Computed values

crystal & symmetry & system & lab value & method & remark & result \\
\hline
Hf$_{6}$TaC$_{7}$ & R$\bar{3}$m & - & - & DFT-PBEsol & - & volume 12 Å³ per atom \\
CaMgCrO$_{4}$ & Fmm2 & - & - & DFT-PBE & not the ground state; doubtful & DOS within ~0.4 eV of E$_{F}$ 0.466 states/eV per atom \\
Hf$_{2}$Ti$_{3}$O$_{10}$ & C2/m & - & - & LAK & - & average electron effective mass 1.48 m_e \\
Hg$_{2}$SSe & P$\bar{4}$m2 & - & - & DFT-PBEsol & - & shear modulus (VRH average) 14.43 GPa; Hill-averaged Young's modulus 39.82 GPa; single-crystal elastic constant C11 81.54 GPa; single-crystal elastic constant C12 34.66 GPa; single-crystal elastic constant C13 50.17 GPa; single-crystal elastic constant C33 66.01 GPa \\
CdHgSTe & P4/mmm & at 1.5 GPa & - & DFT-r2SCAN & - & DOS within ~0.2 eV of E$_{F}$ 0.212 states/eV per atom; average Fermi velocity 8.240 10⁵ m/s \\
Sc$_{2}$ZrO$_{5}$ & Cmc2$_{1}$ & - & - & MACE-MPA-0 (machine-learned potential) & - & volume 14 Å³ per atom \\
Li2TaNbO6 & R3 & at 3 GPa & - & DFT-PBEsol & - & calculated band gap 4.1 eV \\
La$_{3}$TlC & Pm$\bar{3}$m & - & - & DFT-PBEsol & - & volume 28 Å³ per atom \\
Sc$_{2}$Se$_{2}$Te & - & two-dimensional structure & - & DFT-r2SCAN & - & lowest zone-center optical phonon frequency (negative if imaginary) 59.13 cm^-1 \\
Ti$_{4}$CN$_{3}$ & Cmmm & +1% isotropic strain within the (001) plane & - & DFT-r2SCAN & - & unit-cell parameter a 6.094 Å; cell length b 8.611 Å; lattice constant c 2.994 Å; ρ 5.190 g cm⁻³; average nearest-neighbor distance 2.130 Å; smallest first-neighbour distance of titanium 2.123 Å \\
Y2CdSe4 & Fd-3m & - & - & PBEsol0 & - & calculated smallest direct gap 2.065 eV \\
Ni$_{2}$Zn$_{2}$SbAs & P4mm & - & - & PET-OMat-S (machine-learned potential) & - & formation enthalpy -0.1 eV atom⁻¹ \\
Co$_{6}$PtNi & P$\bar{6}$m2 & - & - & DFT (LDA) & - & magnetic moment per atom 1.3 μB per atom \\
FePtPd$_{2}$ & F$\bar{4}$3m & in the FePtNi$_{2}$ lattice & - & DFT-PBEsol & - & magnetic moment per atom 0.9 μB per atom \\
Ga$_{2}$Al$_{2}$P$_{3}$As & Pm & - & - & rSCAN & - & harmonic mean of the directional hole effective masses 0.248 m_e \\
Sn$_{2}$CGe & R3m & +1.5% isotropic strain within the (0001) plane & - & DFT (LDA) & - & unit-cell parameter a 3.929 Å; lattice constant c 19.54 Å; ρ 6.143 g cm⁻³; average nearest-neighbor distance 2.310 Å; smallest first-neighbour distance of germanium 2.529 Å; maximum distance from Ge to its first-shell neighbors 2.613 Å \\
Ta$_{2}$NbN$_{3}$ & P$\bar{6}$2m & under 8 GPa pressure & - & DFT-r2SCAN & - & calculated band gap 0.0 eV \\
Ni$_{2}$Ge & P6$_{3}$/mmc & - & - & DFT-PBEsol & - & volume 11 Å³ per atom \\
Hf$_{3}$V$_{2}$N$_{5}$ & R$\bar{3}$m & - & - & SevenNet-0 (machine-learned potential) & - & bulk modulus K 257 GPa \\
Sb$_{2}$Se$_{3}$ & Pnma & -1.5% isotropic strain within the (100) plane & unstrained Sb2Se3 (Pnma): volume 26.92 Å³/atom (diffraction) & PBE+D3(BJ) & - & volume 26 Å³ per atom \\
BeNi & Pm-3m & - & - & AM05 & - & DOS within ~0.2 eV of E$_{F}$ 0.481 states/eV per atom; average Fermi velocity 4.353 10⁵ m/s \\
TiNiGa & P$\bar{6}$2m & - & - & PET-OMat-S (machine-learned potential) & - & formation enthalpy -0.6 eV atom⁻¹ \\
Sr$_{2}$TiSnO$_{6}$ & Fm$\bar{3}$m & - & - & DFT-PBEsol & - & calculated smallest direct gap 3.133 eV \\
HfSe$_{2}$ & P6$_{3}$/mmc & - & - & LAK & doubtful: it includes the strain energy of another functional's geometry & formation enthalpy -1.2 eV atom⁻¹ \\
Al$_{7}$As$_{4}$Sb$_{3}$ & R3m & - & Al7As4Sb3 (alloy, F-43m): band gap 1.64 eV (film, photocurrent spectrum) & DFT-HSE06 & - & calculated band gap 1.3 eV \\
RuNbN$_{2}$ & P3m1 & - & - & DFT (LDA) & - & volume 12 Å³ per atom \\
GeSb$_{2}$SeTe$_{3}$ & R3m & - & - & rev-vdW-DF2 & - & unit-cell parameter a 4.218 Å; lattice constant c 40.74 Å; ρ 6.172 g cm⁻³; average nearest-neighbor distance 2.955 Å \\
WMo$_{4}$ & I4/m & +1.5% (100) biaxial strain, out-of-plane dimension fixed & - & PET-OMat-S (machine-learned potential) & - & E$_{strained}$ − E$_{unstrained}$ 12.58 meV per atom; average in-plane normal stress (+ tensile, − compressive) 8.196 GPa \\
Ge$_{2}$BiSbTe$_{5}$ & Cm & -0.75% isotropic strain within the (001) plane & - & DFT-PBEsol & - & volume 30 Å³ per atom \\
ScPdC$_{2}$ & P4/nmm & - & - & DFT-r2SCAN & - & calculated band gap 0.0 eV \\
MnFe$_{2}$ & P$\bar{3}$m1 & -4.5% isotropic strain within the (0001) plane & - & DFT-PBE & doubtful: the cell isn't fully relaxed & lowest zone-center optical phonon frequency (negative if imaginary) 160.0 cm^-1 \\
ScInN$_{2}$ & Pna2$_{1}$ & - & - & DFT-PBE & - & formation enthalpy -0.8 eV atom⁻¹ \\